First-principles data

r²SCAN gives PbSnF<sub>2</sub>Cl<sub>2</sub> [P4mm] a volume of 20 Å³/atom. GGA-PBE predicts that TiMoSi<sub>2</sub> [Pmc2<sub>1</sub>] has an enthalpy of formation of -0.5 eV atom⁻¹. GGA-PBEsol predicts that ordered Hf<sub>0.75</sub>Zr<sub>0.25</sub>O<sub>2</sub> [P-4m2] (+0.75% biaxial strain in the (100) plane) has an E<sub>strained</sub> − E<sub>unstrained</sub> of 0.991 meV atom⁻¹ and an average in-plane stress (σ<sub>xx</sub> + σ<sub>yy</sub>)/2 (tensile > 0) of 2.222 GPa. GGA-PBE gives rutile germanium oxide (remark: doubtful: it includes the strain energy of another functional's geometry) a total-energy difference E − E_Ima2 of -52.40 meV atom⁻¹. RPBE gives B2 MnZn [Pm-3m] (-1.6% biaxial strain in the (001) plane) a DOS within ~0.4 eV of E<sub>F</sub> of 0.554 states/eV per atom, a largest on-site spin moment of 3.740 Bohr magnetons, an E<sub>strained</sub> − E<sub>unstrained</sub> of -0.259 meV atom⁻¹ and an average in-plane stress (σ<sub>xx</sub> + σ<sub>yy</sub>)/2 (tensile > 0) of 0.063 GPa. As measured, unstrained Mn0.50Zn0.50 (alloy, β1, CsCl type, Pm-3m) has an ordered moment of 3.4 μB (for Mn, canted, total Mn moment, neutron diffraction). DFT-LDA gives In<sub>2</sub>Al<sub>2</sub>S<sub>3</sub>Se [Pm] (-0.75% biaxial strain in the (010) plane) a harmonic mean of the directional hole effective masses of 0.495 m0. rigid-ion Morse (force field) gives Mg4MnO5 [R-3m] (remark: without LO-TO splitting) a maximum zone-center phonon frequency (no LO-TO splitting) of 701 1/cm. PW91 predicts that Ge<sub>5</sub>Si<sub>7</sub> [P3m1] has a volume of 22 Å³/atom. GGA-PBE gives CuPt-ordered Ga<sub>0.5</sub>Al<sub>0.5</sub>As a unit-cell parameter a of 4.061 angstrom, a c-axis length of 19.88 angstrom, a ρ<sub>calc</sub> of 4.325 g/cm³ and a mean nearest-neighbor separation of 2.484 angstrom. PET-OMAD-S (machine-learned potential) predicts that willemite-II silicon nitride (+2.4% biaxial strain in the (111) plane) has a volume of 10 Å³/atom. Experimentally, unstrained Si3N4 (P63/m) has a volume of 10.40 Å³/atom (295 K, diffraction). HSE06@PBE gives InY<sub>2</sub>AlN<sub>4</sub> [P3m1] (+0.5% biaxial strain in the (0001) plane) (remark: doubtful: differences from other cells or methods may come from unequal k-meshes, smearings or other settings) a calculated band gap E<sub>g</sub> of 2.1 eV. PBE+D3(BJ) gives antimony tritelluride [R-3m] (-3% biaxial strain in the (0001) plane) a volume of 31 Å³/atom. Experimentally, unstrained Sb2Te3 (R-3m) has a volume of 31.97 Å³/atom (302 K, diffraction).